Simulation summary

When Ge5SnN8 (Pm) is calculated with PET-OMAD-S (machine-learned potential) (remark: without LO-TO splitting), the highest optical phonon frequency at Γ is 901 cm-1.

When trigonal Cs3Sb2Br9 (P-3m1) (+2% uniaxial strain along [1-100], other dimensions held) is calculated with DFT (PBE) (remark: without LO-TO splitting), the highest optical phonon frequency at Γ is 197 cm-1. Experiment gives unstrained Cs3Sb2Br9 (layered vacancy-ordered perovskite, P-3m1) a highest zone-centre phonon of 210 cm⁻¹ (powder, 300 K, Raman spectroscopy).

When TiTaRe2 (Pmmm) is calculated with PET-OMAD-S (machine-learned potential) (remark: without LO-TO splitting), the highest optical phonon frequency at Γ is 315 cm-1.

We ran PET-OMat-S (machine-learned potential) on MgTi (R-3m) (remark: without LO-TO splitting) and found that its highest optical phonon frequency at Γ is 250 cm-1.

When ZnTiCO (R3m) (+1.5% biaxial strain in the (10-10) plane, other dimensions held) is calculated with DFT (PBE) (remark: without LO-TO splitting), the highest optical phonon frequency at Γ is 725 cm-1.

We ran GFN1-xTB (tight binding) on Ag2ClBr (P3m1) (remark: without LO-TO splitting) and found that its highest optical phonon frequency at Γ is 200 cm-1.

We ran DFT (PBEsol) on Na2O (Pn-3m) (remark: without LO-TO splitting) and found that its highest optical phonon frequency at Γ is 431 cm-1.

When NbTi3Si2Ge2 (Pmmm) is calculated with DFT (PBE) (remark: without LO-TO splitting), the highest optical phonon frequency at Γ is 358 cm-1.

We ran vdW-DF on orthorhombic BaF2 (remark: without LO-TO splitting) and found that its highest optical phonon frequency at Γ is 326 cm-1. In experiments on BaF2 (fluorite, Fm-3m), the highest zone-centre phonon is 240.9 cm⁻¹ (single crystal, 300 K, Raman spectroscopy).

We ran PET-OMat-S (machine-learned potential) on CuPt-ordered InGaAs2 (R3m) (ε_biax = +3.6% in the (0001) plane, all other strains zero) (remark: without LO-TO splitting) and found that its highest optical phonon frequency at Γ is 218 cm-1.

We ran PET-OMat-S (machine-learned potential) on LuAgS2 (I41/amd) (+1.6% biaxial strain in the (100) plane) (remark: without LO-TO splitting) and found that its highest optical phonon frequency at Γ is 307 cm-1.

When TiNbCo4 (F-43m) is calculated with PET-OMat-S (machine-learned potential) (remark: without LO-TO splitting), the highest optical phonon frequency at Γ is 359 cm-1.